Calculated properties

At the DFT-LDA level, WMo2Si6 (Immm) shows a calculated band gap of 0.00 eV.
According to HSEsol, C2 In1 V1 (#160) has a calculated band gap of 1.22 eV.
At the r2SCANh level, As2 Nb1 O10 Ta1 (#99) shows a calculated band gap of 4.69 eV.
According to DFT (PBE), Ag1 Ge1 Sc1 (#189) has a calculated band gap of 0.00 eV.
At the DFT (PBEsol) level, a (001) film of TaNiB2 (about 8 Å thick) shows a calculated band gap of 0.00 eV.
According to HSE06@PBE, the (11-20) surface of SrPbTe2 (R-3m) (4.7 Å film) has a calculated band gap of 2.76 eV.
According to LAK, the (001) surface of Cu2GaAlO4 (Pnnm) (7.3 Å film) has a calculated band gap of 1.25 eV. In experiments on bulk CuAl0.5Ga0.5O2 (alloy, R-3m), the band gap is 2.84 eV (optical absorption).
At the LDA (VWN) level, the (110) face of Al2 Cu1 Ir1 (#123) (t_film = 12.6 Å) shows a calculated band gap of 0.00 eV.